Computed values

DFT-LDA run on NiAs-type CrSb [P63/mmc], at 5 GPa finished: volume = 17.7 Å3/atom [experimental value: CrSb (P63/mmc) at ambient pressure: volume 19.88 Å³/atom (diffraction)]
HSE06@PBE run on monoclinic ordered Ge0.5Si0.5O2 [#5], -1% uniaxial strain along [001] finished: calculated band gap Eg = 6.03 eV